Relaxed structures from a DFT study of Co on Nb's site in Nb2O5 (C2/c)

They can include metastable forms and reference structures, such as a clean host or a free molecule. Learned potentials proposed many of the starting structures, and made any amorphous part.

A periodic cell (CoNb19O50, charge +5, net moment 5 μB), relaxed in HSE06 with forces of up to 0.15 eV/Å left:
70
Lattice="6.3972 -7.3394 0.0298 -7.8231 -2.4465 5.3619 -4.9713 -7.3394 -5.4214" pbc="T T T"
Nb -0.739 -13.466 -4.151
Nb -3.431 -11.055 -4.211
O -5.455 -6.983 -4.234
Co -3.873 -7.421 -3.668
O -1.766 -14.988 -3.394
O -1.786 -10.066 -3.441
O 2.289 -11.943 -3.106
O -4.118 -9.255 -3.02
O -0.762 -12.449 -2.682
O -0.813 -7.566 -2.695
O -7.136 -10.014 -2.635
O -3.245 -11.751 -2.145
O 3.176 -9.511 -2.072
O -3.305 -7.094 -1.989
Nb -1.342 -10.868 -1.493
O 0.47 -10.373 -1.452
Nb -7.909 -8.512 -1.455
Nb -4.14 -13.183 -1.418
O -6.037 -7.958 -1.418
Nb -1.431 -6.156 -1.36
Nb 2.157 -6.087 -1.448
O 0.316 -5.482 -1.415
O -5.989 -12.871 -1.321
Nb 2.267 -10.851 -1
Nb -4.352 -8.593 -0.966
O -8.824 -11.896 -0.785
O 3.901 -7.03 -0.755
O -2.586 -14.354 -0.718
O -2.421 -9.464 -0.729
O -2.459 -4.584 -0.693
O -4.916 -5.214 -0.255
O -4.961 -10.205 -0.227
O 1.425 -7.577 -0.168
O 1.472 -2.686 -0.245
O -7.86 -14.442 0.035
O -1.434 -11.931 -0.004
O -7.93 -9.504 0.058
O -1.453 -7.118 0.121
O -1.463 -2.225 0.063
O -10.405 -10.262 0.544
O -3.965 -12.608 0.58
O 2.429 -5.238 0.583
O -3.974 -2.745 0.633
O -3.983 -7.728 0.66
Nb -8.432 -11.028 1.198
O -6.733 -6.801 1.239
Nb -8.423 -5.972 1.162
O -6.715 -11.755 1.319
Nb -2.061 -8.66 1.346
Nb -4.959 -6.053 1.337
Nb -2.044 -3.709 1.344
Nb -4.928 -11.114 1.417
O -0.309 -9.287 1.356
Nb 1.388 -8.37 1.406
O -0.271 -4.293 1.409
O -11.028 -7.566 1.506
O -3.173 -10.145 1.963
O -9.732 -7.473 2.03
O -3.134 -5.216 1.959
O -5.685 -9.549 2.442
O -5.686 -4.582 2.377
O 0.701 -7.007 2.586
O -8.512 -5.083 2.686
O -2.153 -7.617 2.781
O -4.676 -7.001 3.285
O -4.658 -2.093 3.342
Nb -5.662 -3.633 3.904
Nb -2.819 -10.951 4.009
O -1.039 -10.309 3.988
Nb -2.839 -6.103 3.973

A periodic cell (CoNb19O50, charge +6, net moment 2 μB), relaxed in DD-RSH-CAM with forces of up to 0.15 eV/Å left:
70
Lattice="6.3972 -7.3394 0.0298 -7.8231 -2.4465 5.3619 -4.9713 -7.3394 -5.4214" pbc="T T T"
Nb -3.463 -11.018 -4.207
O -5.484 -6.994 -4.249
Nb -0.912 -13.39 -4.143
Co -3.744 -7.454 -3.809
O -1.74 -14.96 -3.408
O -1.82 -10.033 -3.438
O 2.352 -12.044 -3.069
O -4.118 -9.236 -3.017
O -0.815 -12.414 -2.677
O -7.143 -9.998 -2.652
O -0.965 -7.53 -2.688
O -3.268 -11.749 -2.14
O 3.148 -9.546 -2.079
O -3.289 -7.046 -1.974
Nb -1.362 -10.836 -1.509
Nb -7.906 -8.516 -1.457
O -6.026 -7.967 -1.481
Nb 2.216 -6.138 -1.472
Nb -4.124 -13.191 -1.415
O 0.454 -10.401 -1.443
O 0.381 -5.487 -1.376
O -5.98 -12.922 -1.317
Nb -1.35 -6.087 -1.32
Nb 2.237 -10.89 -0.968
Nb -4.436 -8.726 -0.906
O -8.805 -11.948 -0.758
O -2.474 -9.431 -0.774
O 3.891 -7.049 -0.78
O -2.565 -14.337 -0.71
O -2.446 -4.566 -0.681
O -5.033 -10.253 -0.199
O -4.881 -5.222 -0.236
O 1.457 -2.716 -0.247
O 1.445 -7.576 -0.143
O -7.789 -14.545 0.024
O -1.476 -11.881 -0.018
O -7.861 -9.499 0.042
O -1.478 -2.209 0.048
O -1.466 -7.102 0.111
O -10.299 -10.222 0.448
O -3.983 -12.604 0.579
O -4.023 -7.752 0.637
O 2.432 -5.221 0.586
O -3.981 -2.752 0.629
Nb -8.41 -5.929 1.14
Nb -8.478 -10.976 1.186
O -6.726 -6.736 1.241
O -6.76 -11.715 1.342
O -0.34 -9.25 1.334
Nb -2.105 -8.64 1.322
Nb 1.352 -8.386 1.408
Nb -4.943 -6.055 1.375
O -0.281 -4.249 1.41
Nb -2.059 -3.701 1.352
Nb -4.957 -11.193 1.498
O -10.941 -7.58 1.526
O -3.203 -10.136 1.953
O -9.678 -7.439 2.047
O -3.115 -5.215 1.979
O -5.707 -9.561 2.422
O -5.634 -4.599 2.422
O 0.745 -7.01 2.59
O -8.526 -5.046 2.665
O -2.172 -7.616 2.752
O -4.651 -7.029 3.274
O -4.629 -2.091 3.317
Nb -5.622 -3.63 3.942
Nb -2.789 -10.963 3.997
O -1.011 -10.338 4.043
Nb -2.811 -6.135 3.995

A periodic cell (CoNb19O50, charge +6, net moment 6 μB), relaxed in DD-RSH-CAM with forces of up to 0.22 eV/Å left:
70
Lattice="6.3972 -7.3394 0.0298 -7.8231 -2.4465 5.3619 -4.9713 -7.3394 -5.4214" pbc="T T T"
Nb -3.447 -11.014 -4.214
O -5.452 -7.033 -4.204
Nb -0.889 -13.4 -4.145
Co -3.704 -7.416 -3.774
O -1.737 -14.962 -3.408
O -1.807 -10.043 -3.443
O 2.337 -12.049 -3.07
O -4.116 -9.193 -3.032
O -0.803 -12.417 -2.683
O -0.985 -7.524 -2.694
O -7.145 -9.996 -2.649
O -3.264 -11.744 -2.144
O 3.147 -9.549 -2.081
O -3.294 -7.028 -1.934
Nb -1.36 -10.834 -1.516
Nb -7.912 -8.516 -1.463
O -6.042 -7.966 -1.459
Nb 2.218 -6.139 -1.465
Nb -4.124 -13.184 -1.42
O 0.454 -10.398 -1.44
O 0.386 -5.485 -1.373
O -5.98 -12.919 -1.322
Nb -1.345 -6.079 -1.312
Nb 2.233 -10.888 -0.958
Nb -4.447 -8.727 -0.903
O -8.8 -11.953 -0.764
O -2.482 -9.428 -0.787
O 3.902 -7.049 -0.776
O -2.575 -14.338 -0.71
O -2.44 -4.561 -0.675
O 1.46 -2.721 -0.256
O -5.039 -10.257 -0.199
O -4.878 -5.22 -0.231
O 1.45 -7.575 -0.144
O -7.775 -14.548 0.026
O -1.481 -11.882 -0.026
O -7.873 -9.494 0.041
O -1.466 -7.102 0.11
O -1.476 -2.203 0.052
O -10.304 -10.227 0.421
O -3.992 -12.612 0.577
O -4.024 -7.761 0.645
O 2.446 -5.223 0.59
O -3.979 -2.75 0.634
Nb -8.415 -5.932 1.13
Nb -8.493 -10.971 1.172
O -6.729 -6.737 1.235
O -6.77 -11.709 1.336
O -0.341 -9.25 1.326
Nb -2.111 -8.647 1.321
Nb 1.349 -8.384 1.409
Nb -4.943 -6.061 1.379
O -0.271 -4.234 1.415
Nb -2.054 -3.702 1.354
Nb -4.969 -11.196 1.498
O -10.956 -7.603 1.537
O -3.204 -10.14 1.95
O -3.112 -5.216 1.978
O -9.694 -7.437 2.053
O -5.705 -9.565 2.43
O -5.634 -4.603 2.416
O 0.743 -7.006 2.586
O -2.17 -7.621 2.749
O -8.53 -5.055 2.658
O -4.649 -7.031 3.275
O -4.637 -2.092 3.306
Nb -5.631 -3.625 3.934
Nb -2.793 -10.971 3.99
O -1.017 -10.343 4.021
Nb -2.807 -6.139 3.994

A periodic cell (CoNb19O50, charge +5, net moment 3 μB), relaxed in DD-RSH-CAM with forces of up to 0.21 eV/Å left:
70
Lattice="6.3972 -7.3394 0.0298 -7.8231 -2.4465 5.3619 -4.9713 -7.3394 -5.4214" pbc="T T T"
O -5.509 -6.97 -4.194
Nb -0.957 -13.363 -4.129
Nb -3.505 -10.919 -4.115
Co -3.83 -7.597 -3.848
O -1.755 -14.961 -3.393
O -1.703 -10.089 -3.435
O 2.365 -12.002 -3.091
O -4.151 -9.252 -2.972
O -0.944 -7.539 -2.687
O -0.793 -12.45 -2.632
O -7.151 -9.999 -2.642
O -3.251 -11.746 -2.104
O 3.158 -9.524 -2.086
O -3.301 -7.039 -2.031
Nb -1.329 -10.83 -1.498
Nb 2.199 -6.117 -1.452
Nb -4.123 -13.188 -1.392
O 0.484 -10.384 -1.448
Nb -7.913 -8.517 -1.447
O -6.071 -7.934 -1.399
O 0.369 -5.472 -1.397
O -5.98 -12.931 -1.298
Nb -1.363 -6.082 -1.348
Nb -4.443 -8.772 -1.093
Nb 2.264 -10.855 -0.981
O -8.807 -11.965 -0.784
O -2.413 -9.452 -0.753
O 3.886 -7.042 -0.767
O -2.583 -14.343 -0.691
O -2.451 -4.565 -0.693
O -4.993 -10.253 -0.233
O -4.882 -5.208 -0.244
O 1.441 -2.699 -0.203
O 1.443 -7.545 -0.117
O -7.793 -14.549 0.022
O -1.442 -11.9 -0.006
O -7.868 -9.518 0.031
O -1.492 -2.218 0.038
O -1.453 -7.084 0.085
O -10.283 -10.253 0.473
O -3.994 -7.751 0.55
O -3.968 -12.587 0.592
O 2.416 -5.166 0.644
O -3.988 -2.736 0.626
Nb -8.396 -5.922 1.148
Nb -8.499 -10.995 1.2
O -6.712 -6.74 1.244
O -6.736 -11.706 1.315
O -0.359 -9.228 1.322
Nb -2.142 -8.634 1.284
Nb -4.907 -6.118 1.306
Nb 1.335 -8.384 1.425
O -0.297 -4.272 1.434
Nb -2.062 -3.698 1.355
Nb -4.968 -11.155 1.467
O -10.939 -7.572 1.515
O -3.195 -10.12 1.962
O -9.672 -7.443 2.032
O -3.116 -5.215 1.957
O -5.706 -9.554 2.443
O -5.611 -4.641 2.438
O 0.736 -7.01 2.615
O -2.192 -7.597 2.718
O -8.52 -5.042 2.674
O -4.65 -7.045 3.277
O -4.655 -2.099 3.309
Nb -5.603 -3.662 3.925
Nb -2.794 -10.95 3.995
Nb -2.815 -6.151 3.988
O -7.411 -3.018 4.043

A periodic cell (CoNb19O50, charge +3, net moment 3 μB), relaxed in DD-RSH-CAM with forces of up to 0.30 eV/Å left:
70
Lattice="6.3972 -7.3394 0.0298 -7.8231 -2.4465 5.3619 -4.9713 -7.3394 -5.4214" pbc="T T T"
Nb -3.445 -11 -4.163
Nb -0.734 -13.491 -4.147
O -5.492 -6.918 -4.085
Co -3.865 -7.544 -3.788
O -1.787 -14.975 -3.375
O -1.712 -10.109 -3.445
O 2.336 -11.94 -3.124
O -4.182 -9.276 -2.977
O -0.798 -12.447 -2.673
O -7.145 -10.005 -2.655
O -0.822 -7.572 -2.712
O -3.265 -11.76 -2.112
O 3.17 -9.511 -2.073
O -3.287 -7.078 -1.989
Nb -1.308 -10.88 -1.536
O 0.489 -10.383 -1.454
Nb -7.866 -8.507 -1.47
O 0.289 -5.532 -1.458
Nb -4.13 -13.181 -1.375
O -6.063 -7.95 -1.355
Nb -1.518 -6.184 -1.39
Nb 2.1 -6.062 -1.382
O -5.986 -12.917 -1.304
Nb -4.304 -8.639 -1.203
Nb 2.286 -10.824 -0.987
O -8.806 -11.942 -0.816
O -2.39 -9.482 -0.757
O -2.585 -14.344 -0.698
O 3.925 -7.04 -0.701
O -2.465 -4.577 -0.692
O -4.907 -10.134 -0.178
O -4.903 -5.17 -0.206
O 1.453 -2.74 -0.231
O 1.438 -7.549 -0.103
O -7.875 -14.465 0.018
O -1.435 -11.918 -0.016
O -7.882 -9.516 0.007
O -1.485 -2.24 0.037
O -1.46 -7.097 0.092
O -10.296 -10.291 0.494
O -3.965 -12.573 0.582
O -3.952 -7.705 0.603
O 2.395 -5.199 0.595
O -3.987 -2.721 0.626
Nb -8.427 -5.929 1.137
Nb -8.518 -10.992 1.168
O -6.73 -6.743 1.234
O -6.726 -11.687 1.263
O -0.361 -9.218 1.344
Nb -2.148 -8.644 1.307
Nb -4.924 -6.13 1.302
Nb -2.035 -3.716 1.343
Nb -4.99 -11.057 1.411
O -0.286 -4.295 1.416
Nb 1.345 -8.368 1.46
O -10.992 -7.576 1.496
O -3.163 -10.124 1.994
O -9.721 -7.461 2.009
O -3.104 -5.217 1.953
O -5.66 -9.571 2.529
O -5.603 -4.643 2.467
O 0.703 -7.01 2.625
O -2.182 -7.612 2.746
O -8.527 -5.064 2.666
O -4.682 -7.039 3.293
O -4.669 -2.101 3.309
Nb -5.621 -3.647 3.945
Nb -2.824 -10.948 4.005
Nb -2.842 -6.135 3.969
O -7.435 -3.025 4.032

A periodic cell (CoNb19O50, charge +2, net moment 4 μB), relaxed in DD-RSH-CAM with forces of up to 0.58 eV/Å left:
70
Lattice="6.3972 -7.3394 0.0298 -7.8231 -2.4465 5.3619 -4.9713 -7.3394 -5.4214" pbc="T T T"
O 1.21 -13.937 -4.244
Nb -0.998 -13.354 -4.109
Nb -3.616 -10.886 -4.023
Co -3.264 -6.068 -3.631
O -1.717 -14.978 -3.356
O -1.693 -10.082 -3.368
O 2.199 -11.951 -2.757
O -4.208 -9.445 -2.848
O -0.751 -12.473 -2.606
O -7.164 -10.035 -2.594
O -0.714 -7.597 -2.581
O -3.248 -11.823 -2.122
O 3.204 -9.452 -2.015
O -3.211 -7.019 -1.933
Nb -4.115 -13.29 -1.427
Nb -1.36 -10.9 -1.386
Nb -7.844 -8.565 -1.416
O -6.05 -7.938 -1.362
Nb 2.2 -6.12 -1.403
O -5.975 -12.972 -1.283
Nb 2.227 -10.98 -1.314
O 0.396 -10.343 -1.31
Nb -4.231 -8.503 -1.298
Nb -1.352 -6.087 -1.307
O 0.407 -5.467 -1.325
O -8.798 -11.902 -0.752
O -2.604 -14.416 -0.684
O -2.417 -9.448 -0.706
O 3.955 -6.996 -0.684
O -2.406 -4.557 -0.677
O -4.89 -10.092 -0.162
O 1.506 -7.581 -0.094
O -4.886 -5.156 -0.124
O 1.509 -2.598 -0.09
O -1.52 -12.007 0.021
O -7.963 -14.387 0.081
O -7.958 -9.528 0.085
O -1.447 -2.157 0.099
O -1.425 -7.076 0.15
O -5.903 -15.71 0.268
O -3.994 -12.661 0.612
O -10.286 -10.102 0.63
O -3.936 -7.697 0.649
O 2.385 -5.189 0.736
O -3.917 -2.752 0.694
O -6.684 -11.68 1.331
Nb -8.441 -11.07 1.333
Nb -4.874 -11.065 1.318
O -0.341 -9.216 1.333
Nb -2.136 -8.594 1.332
O -6.738 -6.767 1.262
Nb -4.938 -6.159 1.321
Nb -8.515 -6.128 1.254
O -0.364 -4.252 1.345
Nb -2.207 -3.675 1.33
Nb 1.426 -8.565 1.372
O -3.156 -10.13 1.965
O -9.491 -7.679 2.003
O -3.126 -5.215 2.007
O -5.643 -9.54 2.505
O -5.632 -4.662 2.504
O 0.776 -7.08 2.613
O -8.572 -5.148 2.714
O -2.185 -7.615 2.796
O -4.654 -7.024 3.34
O -4.674 -2.122 3.35
Nb -2.867 -10.989 4.01
O -1.049 -10.412 3.97
Nb -2.854 -6.085 4.019
Nb -5.649 -3.663 3.954

A periodic cell (CoNb19O50, charge +1, net moment 3 μB), relaxed in DD-RSH-CAM with forces of up to 0.23 eV/Å left:
70
Lattice="6.3972 -7.3394 0.0298 -7.8231 -2.4465 5.3619 -4.9713 -7.3394 -5.4214" pbc="T T T"
Nb -0.582 -13.524 -4.077
Nb -3.501 -11.014 -4.112
O -5.284 -6.733 -3.959
Co -3.498 -6.112 -3.644
O -1.731 -10.075 -3.411
O -1.714 -15.011 -3.342
O -4.224 -9.481 -2.852
O 2.19 -11.993 -2.728
O -0.772 -12.438 -2.639
O -7.176 -10.058 -2.608
O -0.755 -7.594 -2.607
O -3.27 -11.829 -2.133
O 3.184 -9.467 -2.007
O -3.26 -6.992 -2.014
Nb -4.16 -13.281 -1.447
O -6.018 -12.883 -1.369
Nb -1.373 -10.981 -1.41
Nb -7.849 -8.558 -1.447
Nb -4.216 -8.564 -1.363
Nb -1.417 -6.086 -1.383
O 0.372 -5.479 -1.363
Nb 2.199 -10.982 -1.291
O 0.381 -10.359 -1.299
O -6.08 -7.991 -1.314
Nb 2.177 -6.085 -1.311
O -2.606 -14.404 -0.694
O -8.84 -11.918 -0.735
O -2.456 -9.467 -0.726
O -2.424 -4.563 -0.671
O 3.989 -7.01 -0.631
O -4.92 -10.098 -0.143
O 1.506 -7.578 -0.086
O -4.914 -5.164 -0.118
O 1.481 -2.576 -0.099
O -7.813 -14.448 0.046
O -1.559 -12.03 0.011
O -5.058 -14.954 0.101
O -8.033 -9.544 0.067
O -1.472 -7.095 0.076
O -1.446 -2.189 0.086
O -4.042 -12.667 0.614
O 2.415 -5.15 0.636
O -10.427 -9.974 0.654
O -3.956 -7.683 0.655
O -3.929 -2.761 0.669
Nb -8.47 -11.053 1.303
O -0.34 -9.184 1.331
Nb -2.134 -8.592 1.297
O -6.781 -6.771 1.276
Nb -8.585 -6.197 1.274
Nb -4.961 -6.188 1.318
O -0.343 -4.271 1.336
Nb -2.153 -3.713 1.324
O -6.723 -11.655 1.36
Nb -4.901 -11.023 1.358
Nb 1.467 -8.569 1.38
O -3.163 -10.133 1.964
O -9.594 -7.694 2
O -3.144 -5.223 2
O -5.664 -4.661 2.511
O -5.618 -9.54 2.583
O 0.756 -7.073 2.607
O -8.599 -5.156 2.7
O -2.186 -7.608 2.766
O -4.657 -7.016 3.345
O -4.698 -2.132 3.338
Nb -2.868 -10.991 4.015
O -1.076 -10.364 3.976
Nb -2.873 -6.092 4
Nb -5.686 -3.665 3.952

A periodic cell (CoNb19O50, charge +1, net moment 7 μB), relaxed in DD-RSH-CAM with forces of up to 0.19 eV/Å left:
70
Lattice="6.3972 -7.3394 0.0298 -7.8231 -2.4465 5.3619 -4.9713 -7.3394 -5.4214" pbc="T T T"
Nb -0.639 -13.49 -4.093
Nb -3.497 -11.005 -4.107
O -5.291 -6.708 -4.062
Co -3.575 -6.177 -3.64
O -1.726 -10.076 -3.405
O -1.712 -14.992 -3.349
O -4.214 -9.485 -2.844
O 2.121 -11.925 -2.731
O -0.765 -12.441 -2.639
O -7.17 -10.047 -2.612
O -0.753 -7.588 -2.611
O -3.252 -11.823 -2.13
O 3.185 -9.453 -1.996
O -3.248 -7.036 -1.931
Nb -4.172 -13.271 -1.456
O -6.021 -12.855 -1.383
Nb -1.375 -10.976 -1.397
Nb -7.836 -8.555 -1.44
Nb -1.422 -6.096 -1.361
O 0.369 -5.48 -1.357
Nb 2.187 -10.969 -1.279
O 0.367 -10.338 -1.28
Nb -4.216 -8.591 -1.329
O -6.072 -7.975 -1.321
Nb 2.175 -6.084 -1.319
O -2.599 -14.398 -0.703
O -8.83 -11.911 -0.743
O -2.45 -9.479 -0.702
O -2.425 -4.565 -0.676
O 3.978 -7.008 -0.639
O -4.923 -10.101 -0.128
O 1.5 -7.574 -0.087
O -4.915 -5.165 -0.116
O 1.481 -2.593 -0.108
O -4.956 -14.904 -0.046
O -7.838 -14.425 0.041
O -1.548 -12.038 0.02
O -8.001 -9.54 0.067
O -1.451 -7.088 0.104
O -1.449 -2.188 0.091
O -4.032 -12.659 0.61
O -10.389 -10.092 0.627
O 2.434 -5.16 0.65
O -3.954 -7.693 0.679
O -3.926 -2.751 0.695
Nb -8.469 -11.053 1.302
O -0.338 -9.19 1.341
Nb -2.135 -8.593 1.314
O -6.786 -6.782 1.275
Nb -8.59 -6.207 1.279
Nb -4.968 -6.189 1.318
O -0.337 -4.266 1.337
Nb -2.154 -3.714 1.325
O -6.716 -11.666 1.356
Nb -4.903 -11.039 1.372
Nb 1.461 -8.567 1.377
O -3.158 -10.136 1.975
O -9.628 -7.708 1.974
O -3.142 -5.225 1.994
O -5.659 -4.67 2.51
O -5.624 -9.543 2.579
O 0.755 -7.064 2.6
O -8.61 -5.174 2.71
O -2.177 -7.612 2.782
O -4.658 -7.016 3.344
O -4.7 -2.122 3.345
Nb -5.679 -3.665 3.947
Nb -2.869 -10.994 4.017
O -1.071 -10.373 3.971
Nb -2.876 -6.079 3.993

A periodic cell (CoNb19O50, net moment 2 μB), relaxed in DD-RSH-CAM with forces of up to 0.21 eV/Å left:
70
Lattice="6.3972 -7.3394 0.0298 -7.8231 -2.4465 5.3619 -4.9713 -7.3394 -5.4214" pbc="T T T"
Nb -0.566 -13.527 -4.068
Nb -3.513 -11.052 -4.081
O -5.232 -6.74 -4.02
Co -3.429 -6.128 -3.785
O -1.699 -15.001 -3.39
O -1.754 -10.105 -3.382
O 2.207 -12.028 -2.804
O -4.237 -9.53 -2.81
O -0.751 -12.465 -2.632
O -7.157 -10.042 -2.64
O -0.753 -7.594 -2.577
O -3.275 -11.913 -2.062
O -3.25 -6.974 -2.095
O 3.143 -9.479 -2.026
Nb -4.193 -13.392 -1.359
Nb -1.407 -10.977 -1.411
Nb -7.834 -8.552 -1.437
Nb -4.239 -8.541 -1.369
O -6.048 -7.927 -1.382
Nb -1.419 -6.083 -1.383
O 0.368 -5.473 -1.355
O -6.029 -12.896 -1.32
Nb 2.188 -11.008 -1.336
O 0.378 -10.389 -1.35
Nb 2.179 -6.079 -1.295
O -2.533 -14.387 -0.674
O -8.841 -11.91 -0.716
O -2.442 -9.46 -0.721
O -2.446 -4.565 -0.703
O 3.98 -7.012 -0.639
O -4.929 -10.027 -0.129
O 1.484 -7.58 -0.087
O -4.922 -5.141 -0.109
O 1.464 -2.671 -0.093
O -4.946 -15.122 -0.016
O -1.505 -11.998 0.04
O -7.863 -9.513 0.042
O -7.861 -14.444 0.06
O -1.494 -7.08 0.07
O -1.477 -2.196 0.065
O -3.953 -2.768 0.637
O -3.984 -12.569 0.652
O -10.333 -10.087 0.662
O -3.963 -7.643 0.66
O 2.414 -5.192 0.665
O -6.782 -11.592 1.292
Nb -8.648 -10.979 1.284
Nb -5.011 -11.029 1.336
O -0.351 -9.166 1.332
Nb -2.171 -8.595 1.32
O -6.777 -6.72 1.297
Nb -8.587 -6.142 1.257
O -0.369 -4.294 1.337
Nb -2.161 -3.702 1.311
Nb 1.458 -8.577 1.378
Nb -4.963 -6.134 1.355
O -3.157 -10.105 1.996
O -9.566 -7.71 1.972
O -3.149 -5.209 2.01
O -5.618 -9.535 2.601
O 0.763 -7.096 2.626
O -5.632 -4.632 2.608
O -8.613 -5.161 2.725
O -2.192 -7.585 2.771
O -4.666 -2.119 3.347
O -4.66 -7.014 3.359
Nb -2.886 -10.983 3.996
O -1.093 -10.382 4.002
Nb -2.882 -6.083 4.028
Nb -5.691 -3.606 4.059

A periodic cell (CoNb19O50, net moment 6 μB), relaxed in DD-RSH-CAM with forces of up to 0.11 eV/Å left:
70
Lattice="6.3972 -7.3394 0.0298 -7.8231 -2.4465 5.3619 -4.9713 -7.3394 -5.4214" pbc="T T T"
Nb -0.623 -13.518 -4.08
Nb -3.516 -11.041 -4.06
O -5.307 -6.732 -4.026
Co -3.545 -6.043 -3.818
O -1.716 -15.02 -3.354
O -1.73 -10.087 -3.403
O 2.157 -11.89 -2.776
O -4.221 -9.512 -2.823
O -0.769 -12.456 -2.629
O -7.167 -10.059 -2.613
O -0.752 -7.599 -2.618
O -3.26 -11.883 -2.068
O 3.184 -9.441 -1.986
O -3.259 -7 -2.015
Nb -4.207 -13.401 -1.378
Nb -1.415 -11.004 -1.393
Nb -7.841 -8.55 -1.426
Nb -4.209 -8.534 -1.362
Nb -1.454 -6.088 -1.395
O 0.352 -5.49 -1.368
O -6.028 -12.877 -1.338
Nb 2.166 -10.961 -1.306
O 0.352 -10.353 -1.314
O -6.068 -7.973 -1.331
Nb 2.155 -6.079 -1.313
O -2.513 -14.393 -0.7
O -8.829 -11.927 -0.742
O -2.456 -9.467 -0.708
O -2.439 -4.562 -0.687
O 3.971 -7.006 -0.632
O -4.965 -14.96 -0.144
O -4.925 -10.052 -0.118
O 1.492 -7.592 -0.092
O -4.922 -5.156 -0.13
O 1.49 -2.612 -0.064
O -7.874 -14.434 0.058
O -1.491 -12.009 0.059
O -7.99 -9.558 0.066
O -1.478 -7.09 0.069
O -1.458 -2.184 0.104
O -10.35 -10.083 0.602
O -3.947 -12.561 0.655
O -3.955 -7.672 0.66
O 2.401 -5.18 0.663
O -3.937 -2.761 0.686
O -6.708 -11.665 1.35
Nb -8.467 -11.076 1.306
O -0.345 -9.183 1.341
Nb -2.139 -8.592 1.302
O -6.772 -6.764 1.289
Nb -8.584 -6.172 1.297
Nb -4.966 -6.172 1.316
O -0.356 -4.283 1.336
Nb -2.167 -3.709 1.325
Nb -4.895 -11.021 1.351
Nb 1.463 -8.569 1.379
O -3.147 -10.109 1.993
O -9.586 -7.673 1.98
O -3.154 -5.223 1.994
O -5.655 -4.67 2.527
O -5.624 -9.536 2.591
O 0.767 -7.072 2.585
O -8.584 -5.161 2.747
O -2.186 -7.591 2.762
O -4.667 -7.02 3.348
O -4.694 -2.141 3.357
Nb -2.878 -10.989 4.029
O -1.074 -10.393 3.993
Nb -2.879 -6.103 4.007
Nb -5.686 -3.671 3.976

A periodic cell (CoNb19O50, charge -1, net moment 1 μB), relaxed in DD-RSH-CAM with forces of up to 0.23 eV/Å left:
70
Lattice="6.3972 -7.3394 0.0298 -7.8231 -2.4465 5.3619 -4.9713 -7.3394 -5.4214" pbc="T T T"
Nb -0.577 -13.538 -4.077
Nb -3.516 -11.05 -4.073
O -5.272 -6.724 -4.035
Co -3.439 -6.119 -3.821
O -1.711 -15.022 -3.39
O -1.759 -10.108 -3.392
O 2.216 -11.991 -2.792
O -4.235 -9.536 -2.803
O -0.762 -12.478 -2.622
O -7.152 -10.049 -2.636
O -0.758 -7.589 -2.597
O -3.247 -6.998 -2.07
O -3.265 -11.909 -2.048
O 3.15 -9.459 -2.013
Nb -1.426 -11.007 -1.415
O 0.361 -10.389 -1.361
Nb -7.82 -8.539 -1.433
Nb -4.221 -8.529 -1.365
O -6.037 -7.919 -1.385
Nb -1.446 -6.088 -1.392
O 0.36 -5.482 -1.358
Nb -4.206 -13.414 -1.347
O -6.025 -12.9 -1.322
Nb 2.167 -11.005 -1.348
Nb 2.158 -6.077 -1.295
O -2.511 -14.388 -0.676
O -8.824 -11.922 -0.734
O -2.446 -9.463 -0.714
O -2.442 -4.566 -0.696
O 3.974 -7.012 -0.641
O -4.901 -15.043 -0.076
O -4.93 -10.022 -0.114
O 1.483 -7.585 -0.09
O -4.927 -5.137 -0.109
O 1.456 -2.686 -0.095
O -7.84 -9.515 0.034
O -7.876 -14.438 0.059
O -1.502 -11.999 0.052
O -1.49 -7.081 0.065
O -1.48 -2.188 0.078
O -10.299 -10.134 0.601
O -3.972 -12.555 0.664
O -3.964 -7.638 0.67
O 2.399 -5.195 0.66
O -3.951 -2.761 0.665
O -6.779 -11.6 1.283
Nb -8.663 -10.983 1.268
Nb -5.012 -11.033 1.338
O -0.349 -9.166 1.338
Nb -2.169 -8.599 1.312
O -6.773 -6.724 1.31
Nb -8.6 -6.163 1.29
O -0.371 -4.296 1.341
Nb -2.164 -3.702 1.311
Nb 1.467 -8.579 1.38
Nb -4.973 -6.12 1.364
O -3.147 -10.1 2.003
O -9.547 -7.684 1.969
O -3.145 -5.214 2.004
O -5.623 -9.536 2.604
O 0.767 -7.083 2.616
O -5.619 -4.637 2.62
O -2.189 -7.589 2.766
O -8.604 -5.16 2.75
O -4.661 -2.117 3.347
O -4.658 -7.019 3.364
Nb -2.89 -10.99 3.997
O -1.089 -10.381 4.011
Nb -2.888 -6.095 4.019
Nb -5.687 -3.593 4.079
